Within SevenNet-0 (machine-learned potential), Ba2 F2 O1 Se2 V2 [I4/mmm] (uniaxial [100] strain of -0.75%) (remark: not the ground state) is found to have an energy relative to the unstrained cell of 0.243 meV/atom and a uniaxial stress, positive in tension of -0.505 GPa.
In2O3 [P63/mmc] was studied in DFT-r2SCAN, where its density equals 6.872 g/cm³, its mean distance to the nearest neighbour equals 2.126 Å, its lattice constant a equals 3.517 Å, its lattice constant c equals 12.53 Å and its mean distance from the In site to its first shell of neighbours equals 2.174 Å. Experiment gives In2O3 (bcc, Ia-3) a density of 7.18 g/cm³.
Within evGW0@r2SCAN, Mg2 S3 Se1 Sn2 [Pmm2] is found to have a calculated smallest direct gap of 1.043 eV.
Within GW (G₀W₀@HSE06), Ca6 O2 Se3 [C2/m] is found to have a calculated smallest direct gap of 1.810 eV.
Ni2In-type MnPtGa was studied in DFT (LDA), where its net magnetic moment equals 1.17 μB/atom. Experiment gives it a net moment of 1.1 μB/atom (saturated by a field of about 0.5 T along c, from 2 to 50 K, by magnetometry, on a single crystal).
Within DFT-PBEsol, TaVN2 [Cmc21] (remark: without LO-TO splitting) is found to have a highest zone-center phonon frequency of 679 cm-1.
K1 Rb1 S4 Sb2 [C2] (+0.8% equibiaxial strain in (001)) was studied in DFT-HSE06, where its calculated smallest direct gap equals 2.541 eV, its energy relative to the unstrained cell equals 0.330 meV/atom and its mean in-plane stress, positive in tension equals 0.206 GPa.
Within DFT-r2SCAN, Al1 In2 N5 Y2 [R3̄m] (strained +4.5% in shear between [0001] and [112̄0]) is found to have a mean distance to the nearest neighbour of 2.255 Å, a shortest distance from Al to its first shell of neighbours of 2.153 Å and a longest distance from Al to its first shell of neighbours of 2.268 Å.
Within vdW-DF-cx, Br1 Ga1 I1 [C2/m] is found to have a hole mass (harmonic mean over directions) of 0.820 m_e, a shear modulus (Hill average) of 6.34 GPa, a Young's modulus (Hill average) of 16.00 GPa, a highest zone-centre vibration of the computed cell of 287.1 cm⁻¹ and a Poisson's ratio (Hill average) of 0.263.
H2 K2 Te1 [C2/c] was studied in PBEsol+SOC, where its elastic Debye temperature equals 156.7 K.
ZnSnO₃ (zinc metastannate) [Amm2] was studied in B3LYP, where its volume equals 17.2 Å³/atom.
Within SCAN, Hf2 Mo1 Ni1 [P4/mmm] is found to have a volume of 16.6 Å³/atom.
Within r2SCAN+D3(BJ)-ATM, Al2 Ge1 Mg1 O6 [R3] (remark: doubtful: it includes the strain energy of another functional's geometry) is found to have a formation energy of -2.84 eV/atom.
Within rev-vdW-DF2, Pb5 S2 Se3 [R3m] (remark: doubtful: it relaxed to a cell whose proportions differ from the given one's by over 8%) is found to have a volume of 37.1 Å³/atom.
Nb1 Pd3 Zn2 [P4/mmm] was studied in DFT-HSE06, where its calculated band gap equals 0.00 eV.
Within SevenNet-l3i5 (machine-learned potential), Cs1 Nd1 O2 [R3̄m] is found to have an elastic constant C44 of 20.35 GPa, a Poisson's ratio (Hill average) of 0.286, a longitudinal speed of sound in a polycrystal of 4.362 km/s, a transverse speed of sound in a polycrystal of 2.388 km/s and an elastic Debye temperature of 288.6 K.